{"formula": "LiAuS (lithium gold sulfide)", "sg": "Fddd, orthorhombic", "case": "+1% biaxial strain in the (100) plane", "xc": "PET-OMat-S+D3(BJ) (machine-learned potential)", "volume [Å³ per atom]": 18, "observed": "unstrained LiAuS (Fddd): volume = 18.69 Å³/atom (153 K, diffraction)"}
{"formula": "PbGeTi2O6", "sg": "I4mm, tetragonal", "case": "-3% biaxial strain in the (001) plane, other dimensions held", "xc": "GGA-PBE", "remark": "doubtful", "electron effective mass [m₀]": 1.35}
{"formula": "Li2PdGa intermetallic", "sg": "F-43m, cubic", "xc": "GGA-PBEsol", "density ρ [g/cc]": 5.812, "mean distance to the closest neighbouring atom [angstrom]": 2.603, "lattice constant a [angstrom]": 6.011, "average nearest-neighbor distance at the 8-coordinate Ga site [angstrom]": 2.603}
{"formula": "MoRu intermetallic", "sg": "P-6m2, hexagonal", "case": "-2.4% biaxial strain in the (0001) plane", "xc": "GGA-PBEsol", "lattice constant a [angstrom]": 2.674, "lattice parameter c [angstrom]": 4.466, "density ρ [g/cc]": 11.83, "mean distance to the closest neighbouring atom [angstrom]": 2.674, "smallest first-neighbour distance of molybdenum [angstrom]": 2.674, "longest Mo–neighbour distance in the first coordination sphere [angstrom]": 2.715}
{"formula": "NaCoCrF6", "sg": "P42nm", "xc": "PBE+U", "volume [Å³ per atom]": 13}
{"formula": "Ba2ZrTiO6", "sg": "Fm-3m", "case": "-1.5% uniaxial strain along [110]", "xc": "WC", "calculated band gap [eV]": 2.4, "observed": "unstrained Ba2ZrTiO6 (alloy, Pm-3m): band gap = 3.3 eV (diffuse reflectance)"}
{"formula": "ordered Ba0.5Sr0.5NbO3", "sg": "P4/mmm, tetragonal", "xc": "MACE-MPA-0 (machine-learned potential)", "elastic constant C44 [GPa]": 54.16, "Poisson's ratio νH in the Hill approximation": 0.306, "longitudinal wave velocity of the polycrystalline aggregate [km/s]": 6.553, "polycrystalline transverse sound velocity [km/s]": 3.465, "elastic Debye temperature θD [K]": 479.2}
{"formula": "CoPdNi6 intermetallic", "sg": "P4/mmm, tetragonal", "xc": "GGA-PBEsol", "formation energy [eV atom⁻¹]": 0.0}